* SrO2 (I4/mmm), uniaxial strain ∥ [100]: -1%: MACE-MPA-0 (machine-learned potential) cell volume per atom 14.7 Å^3/atom [observed: unstrained SrO2 (I4/mmm): volume = 13.76 Å³/atom (diffraction)]